Calculated properties

compound, space group, system, measured, theory, remark, result
VMoIrRh, "Pmmm, #47", -, -, MS-PBEl, -, formation energy from the elements -0.4 eV atom⁻¹
GeBi₂Te₄, "R3̄m, #166", [11̄00] axis strained uniaxially by -1.2%, -, r2SCAN+rVV10, -, softest optical mode frequency at q = 0 (negative if unstable) 28.95 1/cm
WNbAl₁₀, "P312, #149", -, -, PET-OMat-S (machine-learned potential), -, K_0 110 GPa
TaSi₄C₃Ge₂, "Cm, #8", -, -, DFT (r2SCAN), -, softest optical mode frequency at q = 0 (negative if unstable) 21.52 1/cm
FeMn₄, "I4/m, #87", at a pressure of 4 GPa, -, MS-B86bl, -, calculated energy band gap 0.0 eV
Cs₂HgSiSe₄, "I4̄, #82", -, -, hybrid DFT (HSE06), -, softest optical mode frequency at q = 0 (negative if unstable) 18.42 1/cm
BaRu₂P₂, "Fmmm, #69", -, -, PBEsol+DMFT, -, calculated energy band gap 0.0 eV
α-trigermanium tetranitride, -, -, Ge3N4 (Fd-3m): refractive index = 2.4 (Brillouin scattering combined with laser ultrasonics), DFT (PBEsol), -, "relative permittivity ε_r (electronic contribution, averaged over directions) 5.192; n_avg (long-wavelength limit, mean over directions) 2.279; optical anisotropy Δn (n_e − n_o) -0.011"
BaY, "P6̄m2, #187", -, -, BLYP, -, cell volume per atom 43 Å3/atom
Ni3Sn-type La₃Al, "P6₃/mmc, #194", -, -, SevenNet-0 (machine-learned potential), -, cell volume per atom 31 Å3/atom
Na2ZnSnSe4, I-42m, -, -, DFT (r2SCAN), -, formation energy from the elements -0.9 eV atom⁻¹
RbMgScCl₆, "P312, #149", -, -, DFT (PBEsol), -, formation energy from the elements -2.1 eV atom⁻¹
PtAu2, C2/m, +2.4% uniaxial strain along [100], -, DFT (PBEsol), -, softest optical mode frequency at q = 0 (negative if unstable) 77.51 1/cm
ordered Ta₀.₅Nb₀.₅CoSi, "P4̄m2, #115", -, -, WC, without LO-TO splitting, highest optical phonon frequency at Γ 377 1/cm
CsInW₂O₈, "P3̄m1, #164", "(101̄0) biaxial strain, ε = -1%", -, SevenNet-l3i5 (machine-learned potential), -, elastic strain energy 0.406 meV/atom; ⟨σ_∥⟩ (tension positive) -0.359 GPa
NaLiPdF₆, "P312, #149", -, -, SevenNet-0 (machine-learned potential), -, K_0 32 GPa